Simulation summary

Calculations on RbLaS2 [R-3m] (-0.8% uniaxial strain along [0001]) with GGA-PBEsol yield an average electron effective mass of 0.64 mₑ.
Calculations on Si3P4 [Fd-3m, cubic] with r²SCAN yield a ρ of 2.893 g cm⁻³, a mean NN distance of 2.317 Å, a cell parameter a of 9.850 Å and a mean distance between the phosphorus site and the 4 closest atoms of 2.353 Å.
Calculations on TiVCN [R3m, rhombohedral] with GGA-PBE yield an enthalpy of formation of -1.0 eV atom⁻¹.
Calculations on Hg2H [P-3m1, trigonal] (fixed Ag2H cell) with GGA-PBE yield a theoretical energy band gap of 0.0 eV.
With LDA, we obtain for In4Ga4SSe7 [P3m1] a hole effective mass (harmonic mean over directions) of 0.392 mₑ.
With AM05, we obtain for AgCu5Sn6 [P-3m1, trigonal] a theoretical energy band gap of 0.0 eV.
With MACE-MPA-0 (machine-learned potential), we obtain for Fe3Co2Cu7 [P-4m2, tetragonal] an atomic volume of 12 Å3/atom.
With GGA-PBE, we obtain for CaSnHf2O6 [P4/mmm, tetragonal] (fixed PbSnHf2O6 cell) a theoretical energy band gap of 2.8 eV.
With rev-vdW-DF2, we obtain for β-carborundum (remark: doubtful: it includes the strain energy of another functional's geometry) a relative total energy (R3m phase taken as zero) of -0.04 meV atom⁻¹.
Calculations on open-framework Si (Si24) [Cmcm] (-2.25% biaxial strain in the (001) plane) with r²SCAN yield an atomic volume of 21 Å3/atom. As measured, unstrained Si (Fd-3m) has a volume of 20.02 Å³/atom (298 K, diffraction).
With PET-OMAD-S+D3(BJ) (machine-learned potential), we obtain for Be2LuN2Cl [P-6m2, hexagonal] an enthalpy of formation of -1.2 eV atom⁻¹.
With GGA-PBEsol, we obtain for Mg2BVO6 [R3, rhombohedral] an average electron effective mass of 2.85 mₑ.
With r²SCAN, we obtain for tetragonal CsO2 [I4/mmm] (+2% biaxial strain in the (001) plane, other dimensions held) a lowest zone-centre optic mode frequency (negative when imaginary) of 115.2 cm-1.
Calculations on Ge7Sn [P3m1, trigonal] with LDA yield a lowest zone-centre optic mode frequency (negative when imaginary) of 40.32 cm-1.
Calculations on In2GaAlO6 [R3, rhombohedral] (-1.6% isotropic strain within the (0001) plane) with GGA-PBE yield an out-of-plane strain normal to (0001) of 1.352 %.
Calculations on Ga3NPAs [P3m1, trigonal] with GGA-PBEsol yield an enthalpy of formation of -0.2 eV atom⁻¹.
With HSE06@PBE, we obtain for K2ReCl3Br3 [R3m, rhombohedral] (+3% [0001]/[1-100] shear strain) a net magnetic moment μ of 0.3 Bohr magnetons per atom.
With RPBE, we obtain for TaRuCo2 [P4/mmm, tetragonal] an atomic volume of 13 Å3/atom.
Calculations on NbMnFe4 [P-6m2, hexagonal] with GGA-PBE yield a cell parameter a of 4.755 Å, a unit cell dimension c of 7.786 Å, a ρ of 8.086 g cm⁻³ and a mean NN distance of 2.490 Å.
Calculations on CdNiF4 [I4/mcm, tetragonal] with r²SCAN yield a net magnetic moment μ of 0.3 Bohr magnetons per atom.
Calculations on PrTiO2S [P4/mmm, tetragonal] with GGA-PBE (remark: not the ground state) yield a D(E) averaged from about 0.2 eV below to about 0.2 eV above EF of 1.077 states/eV per atom, a spin polarisation near the Fermi level of 73.64 % and a maximum local spin moment of 2.194 μB.
Calculations on InGaS2 [P6_3mc, hexagonal] with PBE+D3(BJ) yield a hole effective mass (harmonic mean over directions) of 0.312 mₑ, a GH of 18.71 GPa, an E_Hill of 46.97 GPa, an elastic stiffness c11 of 88.34 GPa and an elastic stiffness c12 of 26.22 GPa.
With GGA-PBEsol, we obtain for TaMoCuAl5 [P4/mmm, tetragonal] (-3% isotropic strain within the (001) plane) a D(E) averaged from about 0.2 eV below to about 0.2 eV above EF of 0.303 states/eV per atom, a strain energy per atom of 31.60 meV atom⁻¹ and an avg. in-plane stress (+ = tension) of -12.12 GPa.
Calculations on ZnPb3 [Fm-3m, cubic] with GGA-PBEsol yield a D(E) averaged from about 0.2 eV below to about 0.2 eV above EF of 0.485 states/eV per atom and a mean Fermi velocity ⟨vF⟩ of 10.08 10⁵ m/s.